compound & space group & case & method & remark & work function [eV] & expt. \\
\hline
N$_{3}$Ta$_{2}$Ti & I4/mmm & (001) face, film 19.5 angstroms in thickness & r²SCAN & - & 2.8 & - \\
NaCl-type InP & - & (110) face, film 9.7 angstroms in thickness & rev-vdW-DF2 & - & 4.8 & InP (F-43m): work function 4.65 eV ((110) face) \\
hexagonal diamond Sn & - & (0001) face, 11.4 Å thick hydrogen-passivated film & LDA & - & 4.5 & - \\
AgMgY & P$\bar{6}$2m & (10$\bar{1}$0) face, film 6.5 angstroms in thickness & optB88-vdW & - & 2.7 & - \\
YTaC2 & R-3m & (11-20) surface, 9.7 Å film & PBE & - & 3.2 & - \\
B33 NiZr & Cmcm & (010) face, film 19.7 angstroms in thickness & PBEsol & - & 3.7 & - \\
CoSi$_{2}$ & - & slab model of the (111) surface, film thickness ~9 Å & PBEsol & - & 5.2 & - \\
CN$_{2}$Ti$_{3}$ & Immm & (001) face, film 4.5 angstroms in thickness & WC & - & 2.9 & - \\
NbS$_{5}$Se$_{3}$W$_{3}$ & Cm & isolated sheet, layer count 1 & r²SCAN & doubtful & 5.6 & - \\
TiTaSi2 & Immm & (100) surface, 5.4 Å film & PBE & - & 4.2 & - \\
GaMnNi$_{2}$ & I4/mmm & (100) face, film 3.7 angstroms in thickness & PBEsol & - & 4.4 & - \\
MoNW & I$\bar{4}$m2 & (100) face, film 4.2 angstroms in thickness & PBEsol & - & 4.2 & - \\